Formula  Symmetry  Case  Functional  Result  experimental value
monoclinic GaIn3S4Te2  Cm  -  PET-OMat-S (machine-learned potential)  average volume per atom 30.9 Å³ per atom  -
AsCl3  R-3  at 2 GPa  HSE06+D3  average volume per atom 26.6 Å³ per atom  -
tetragonal BiIn  P4/nmm  -  DFT (LDA)  average volume per atom 29.1 Å³ per atom  volume 29.88 Å³/atom (diffraction)
tetragonal Cu4CdO5  I4/mmm  -  DFT-PBEsol  average volume per atom 10.1 Å³ per atom  -
monoclinic TiZrTe4  P2/m  under biaxial strain of +1.2% in the (100) plane  rev-vdW-DF2  strain energy 1.938 meV atom⁻¹; average in-plane stress (tensile positive) 1.002 GPa  -
BaSb3  P21/c  -2.4% biaxial strain in the (001) plane  hybrid DFT (HSE06)  calculated smallest direct gap 1.048 eV; strain energy 5.990 meV atom⁻¹; average in-plane stress (tensile positive) -1.081 GPa  -
tetragonal InNi2Ti2  P4/mbm  -  DFT (LDA)  ΔHf -0.47 eV atom⁻¹  -
Sc2TeSe  R3m  R3m order with 40% unlike pairs  DFT (r2SCAN)  average volume per atom 22.8 Å³ per atom  -